Calculated properties

formula & space group & system & theory & volume [Å³ per atom] & measured \\
\hline
cubic ZrSeS & P2$_1$3, no. 198 & - & SevenNet-l3i5 (machine-learned potential) & 22.6 & - \\
hexagonal ordered Ta$_{0.5}$Nb$_{0.5}$Co$_2$ & P$\bar{6}$m2, no. 187 & spins antiparallel between neighbouring (11$\bar{2}$0) planes & PBEsol & 12.2 & - \\
orthorhombic VNb$_2$CN$_2$ & Immm, no. 71 & - & MACE-MPA-0 (machine-learned potential) & 10.4 & - \\
orthorhombic HfZr$_2$TiN$_2$ & Amm2, no. 38 & - & PBEsol & 14.6 & - \\
orthorhombic Al$_4$NAs$_3$ & Cmmm, no. 65 & - & PBE & 16.3 & - \\
monoclinic Cd$_4$Zn$_4$STe$_7$ & Cm, no. 8 & -1% equibiaxial strain in (100) & PBE & 31.1 & - \\
orthorhombic Ga$_3$NAs$_2$ & Imm2, no. 44 & - & PET-MAD-S 1.6 (machine-learned potential) & 18.3 & - \\
trigonal Sn$_4$SSe$_5$Te$_2$ & P3m1, no. 156 & +3% equibiaxial strain in (0001) & PBE+D3(BJ) & 26.7 & - \\
orthorhombic WTiO$_4$ & Cmmm, no. 65 & -1.5% equibiaxial strain in (100) & PBE & 10.8 & - \\
defect chalcopyrite cadmium indium telluride & - & - & LDA & 32.9 & volume = 34.10 Å³/atom (diffraction) \\
tetragonal KNi$_2$Se$_2$ & I4/mmm, no. 139 & +1% equibiaxial strain in (001) & PET-MAD-S 1.6 (machine-learned potential) & 20.2 & unstrained KNi2Se2 (I4/mmm): volume = 20.49 Å³/atom (diffraction) \\
α-elemental tin & Fd$\bar{3}$m, no. 227 & pressure: 1.5 GPa & GFN1-xTB (tight binding) & 33.6 & Sn (Fd-3m) at ambient pressure: volume = 34.19 Å³/atom (diffraction) \\